Simulation summary

crystal & symmetry & case & lab value & theory & remark & result \\
\hline
TiNiGe2Si2 & C2 & - & - & DFT-r2SCAN & doubtful: it includes the strain energy of another functional's geometry & formation energy -0.01 eV per atom \\
K5SnAs3 & P21/c & - & - & HSE06@PBE & - & computed smallest direct gap 1.258 eV \\
ordered Ga1.5Al0.5NAs & Cmm2 & -1% (001) biaxial strain & - & MACE-MPA-0 (machine-learned potential) & doubtful: it relaxed to a cell whose proportions differ from the given one's by over 8% & energy relative to the unstrained cell 0.830 meV/atom; mean in-plane stress, positive in tension -0.807 GPa \\
Co3Al4 & C2/m & - & - & DFT-PBEsol & - & mean distance from the Co site to its 12 nearest neighbours 2.568 Å \\
KBi2 & Fd-3m & - & - & DFT-PBEsol & - & volume 35.2 Å³ per atom \\
LiTiWO5 & Amm2 & +0.75% uniaxial deformation along [001] & - & DFT-PBEsol & - & longest distance from O to its first shell of neighbours 2.124 Å; mean transverse strain -0.198 % \\
CuZn2CdO4 & Pm & - & - & DFT-PBE & doubtful: the cell isn't fully relaxed & volume 13.4 Å³ per atom \\
zinc blende ZnSe & F-43m & - & volume 22.55 Å³/atom (diffraction) & DFT (LDA) & - & volume 21.6 Å³ per atom \\